hcp Hf in P63/mmc, at p = 3 GPa by DFT (PBEsol) -> volume 21.0 Å³/atom; vs experimental value: Hf (P63/mmc) at ambient pressure: volume = 22.38 Å³/atom (diffraction)
hexagonal NiTe in P63/mmc, at the lattice parameters of PdTe by WC+SOC -> net moment 0.00 μB/atom
HfTiB2 in P4/mmm by DFT-LDA -> density of states within about 0.2 eV of the Fermi level 0.565 states/eV per atom, mean Fermi velocity 6.172 10⁵ m/s
trigonal HfTa2C3 in P-3m1 by r2SCAN meta-GGA -> elastic constant C33 573.6 GPa, elastic constant C44 250.9 GPa, Poisson's ratio (Hill average) 0.203, longitudinal speed of sound in a polycrystal 6.643 km/s, transverse speed of sound in a polycrystal 4.056 km/s, elastic Debye temperature 590.6 K
cubic CoSn in Pm-3m, at the lattice parameters of CoGa by DFT (PBEsol) -> density of states within about 0.2 eV of the Fermi level 0.734 states/eV per atom, mean Fermi velocity 4.026 10⁵ m/s, largest spin moment on one atom 0.000 μB, Drude plasma energy (mean over directions) 6.037 eV, resistivity times mean free path, ρλ (mean over directions) 6.779 10⁻¹⁶ Ω m²
orthorhombic NiCuAl in Imm2 by DFT (PBEsol) -> density of states within about 0.2 eV of the Fermi level 0.461 states/eV per atom, mean Fermi velocity 6.279 10⁵ m/s, shear modulus (Hill average) 51.98 GPa, Young's modulus (Hill average) 141.2 GPa, Poisson's ratio (Hill average) 0.358, longitudinal speed of sound in a polycrystal 5.770 km/s
w-BN in P63mc by revPBE+D3(BJ) (remark: without LO-TO splitting) -> top optical phonon 1134 cm-1; vs experimental value: BN (hexagonal, AA' stacking, P63/mmc): highest zone-centre phonon = 1366 cm⁻¹ (Raman spectroscopy)
trigonal Pt2Ga3 in P-3m1 by PW91 -> density of states within about 0.2 eV of the Fermi level 0.232 states/eV per atom
cubic Ta3Ni in Pm-3m by MACE-MPA-0 (machine-learned potential) -> lowest optical phonon at the zone centre (negative if imaginary) 64.37 cm⁻¹
C15 CaPd2 in Fd-3m by r2SCAN meta-GGA -> density of states within about 0.2 eV of the Fermi level 0.484 states/eV per atom
trigonal AlNbCO in P3m1 by DFT (PBEsol) -> density of states within about 0.2 eV of the Fermi level 0.207 states/eV per atom, mean Fermi velocity 3.694 10⁵ m/s, shear modulus (Hill average) 61.69 GPa, Young's modulus (Hill average) 163.4 GPa, elastic constant C11 296.7 GPa, elastic constant C12 132.0 GPa
rock-salt HfC in Fm-3m by DFT (PBE) -> volume 12.6 Å³/atom